[DFT (PBEsol)] CdNiTe₂ (#8): density = 6.480 g/cm^3, avg. NN distance rNN = 2.537 Å, lattice constant a = 7.301 Å, lattice parameter b = 4.199 Å, lattice parameter c = 7.548 Å, conventional unit cell angle β = 109.2 °
[DFT (PBE)] CaIrO3 (I4/mcm): density = 7.730 g/cm^3, avg. NN distance rNN = 2.076 Å, lattice constant a = 5.564 Å, lattice parameter c = 7.779 Å, ⟨dNN⟩ (Ir site, 6-fold coordination) = 2.020 Å
[DFT (PBEsol)] CoFe (#65): density = 8.710 g/cm^3, avg. NN distance rNN = 2.413 Å, lattice constant a = 2.782 Å, lattice parameter b = 3.989 Å, lattice parameter c = 3.944 Å, min. NN distance for Co = 2.413 Å; vs observed: CoFe (wairauite, Pm-3m): density 8.2 g/cm³
[DFT (r2SCAN)] Y₃Sc₂InP₆ (#156): density = 4.288 g/cm^3, avg. NN distance rNN = 2.746 Å, lattice constant a = 3.922 Å, lattice parameter c = 19.11 Å, ⟨dNN⟩ (P site, 6-fold coordination) = 2.769 Å
[DFT-LDA] PbSi4C5 (R3m): density = 5.452 g/cm^3, avg. NN distance rNN = 1.895 Å, lattice constant a = 3.184 Å, lattice parameter c = 39.51 Å, ⟨dNN⟩ (Pb site, 4-fold coordination) = 2.155 Å
[DFT (PBE)] Pb₂HfSnO₆ (#99): density = 9.288 g/cm^3, avg. NN distance rNN = 2.160 Å, lattice constant a = 5.849 Å, lattice parameter c = 4.220 Å, average Sn-site bond length (first coordination sphere) = 2.041 Å
[r2SCAN+D3(BJ)] Ga2TeSe (R3m): density = 5.249 g/cm^3, avg. NN distance rNN = 2.495 Å, lattice constant a = 3.922 Å, lattice parameter c = 24.65 Å, ⟨dNN⟩ (Ga site, 4-fold coordination) = 2.530 Å
[DFT (PBE)] CsCl-type AgLi (Pm-3m): density = 5.907 g/cm^3, avg. NN distance rNN = 2.757 Å, lattice constant a = 3.184 Å, ⟨dNN⟩ (Li site, 8-fold coordination) = 2.757 Å; vs observed: density 5.99 g/cm³ (CsCl type), a = 3.174 Å (cubic)
[DFT-LDA] rutile TaO₂: density = 10.30 g/cm^3, avg. NN distance rNN = 1.997 Å, lattice constant a = 4.915 Å, lattice parameter c = 2.842 Å, ⟨dNN⟩ (Ta site, 6-fold coordination) = 2.033 Å; vs observed: density 10 g/cm³ (tetragonal, 298 K), a = 4.709, c = 3.065 Å (tetragonal)
[DFT (PBE)] LaPtSi (I41md): density = 8.971 g/cm^3, avg. NN distance rNN = 2.701 Å, lattice constant a = 4.279 Å, lattice parameter c = 14.64 Å, ⟨dNN⟩ (Pt site, 3-fold coordination) = 2.455 Å; vs observed: a = 4.25, c = 14.525 Å (polycrystal, powder XRD)
[DFT (PBEsol)] KNaO₈I₂ (#166): density = 3.607 g/cm^3, lattice constant a = 5.965 Å, ⟨dNN⟩ (K site, 2-fold coordination) = 2.730 Å
[DFT (PBEsol)] TlAlO₂ (#227): density = 6.821 g/cm^3, avg. NN distance rNN = 2.129 Å, lattice constant a = 8.005 Å, ⟨dNN⟩ (Tl site, 20-fold coordination) = 3.378 Å
[DFT (PBE)] NbWCO (#156): density = 9.832 g/cm^3, avg. NN distance rNN = 2.038 Å, lattice constant a = 3.045 Å, lattice parameter c = 6.409 Å, ⟨dNN⟩ (Nb site, 4-fold coordination) = 2.136 Å
[DFT (PBE)] YBiCr₂O₆ (#146): density = 6.524 g/cm^3, avg. NN distance rNN = 2.085 Å, lattice constant a = 5.531 Å, lattice parameter c = 14.35 Å, ⟨dNN⟩ (Y site, 6-fold coordination) = 2.259 Å
[DFT (PBEsol)] K₂AgInCl₆ (#225): density = 3.155 g/cm^3, avg. NN distance rNN = 2.748 Å, lattice constant a = 10.26 Å, ⟨dNN⟩ (K site, 12-fold coordination) = 3.629 Å
[DFT (PBEsol)] MoTiC₂ (#187): density = 5.966 g/cm^3, avg. NN distance rNN = 2.060 Å, lattice constant a = 3.569 Å, lattice parameter c = 4.235 Å, ⟨dNN⟩ (Mo site, 5-fold coordination) = 2.083 Å